First-principles data

MoSe2 in R-3m, rhombohedral; vdW-DF2; theoretical bandgap energy: 0.00 eV [experiment: MoSe2 (2H, P63/mmc): band gap 1.09 eV (bulk)]
Sb2AsS2 in C2/m, +1.5% biaxial strain in the (100) plane; optPBE-vdW; theoretical lowest direct bandgap: 0.463 eV
CoNi3 in P-6m2, hexagonal, (0001) biaxial strain, ε = +1.5%; DFT (r2SCAN); near-Fermi-level density of states (DOS, window half-width ≈ 0.2 eV): 1.213 states/eV per atom; ⟨vF⟩: 2.902 10⁵ m/s; spin polarization near EF: -76.46 %; maximum site-projected spin moment: 2.006 Bohr magnetons; ΔE vs. the undeformed cell: 6.871 meV/atom; direction-averaged in-plane stress σip (positive for tension): 6.582 GPa [experiment: unstrained CoNi3 (alloy, Fm-3m): ordered moment 1.9 μB (for Co, neutron diffuse scattering)]
RuPdNi2B2 in Fmm2, orthorhombic; OFR2 (remark: doubtful: the average over energy may be far from the value at the Fermi level itself, and can even change the other way); near-Fermi-level density of states (DOS, window half-width ≈ 0.2 eV): 0.525 states/eV per atom
D022 NbPd3 in I4/mmm; hybrid DFT (HSE06); near-Fermi-level density of states (DOS, window half-width ≈ 0.2 eV): 0.332 states/eV per atom; ⟨vF⟩: 6.081 10⁵ m/s
HfAuF6 in R-3, rhombohedral; SevenNet-0 (machine-learned potential); min. optical phonon freq. at Γ (imag. as negative): 39.26 cm-1
YInMn2O7 in Imma, orthorhombic; hybrid DFT (HSE06); me*: 1.10 m_e
Ni2In in C2/m, monoclinic, lattice fixed to that of Cu2In; DFT (PBEsol); near-Fermi-level density of states (DOS, window half-width ≈ 0.2 eV): 1.061 states/eV per atom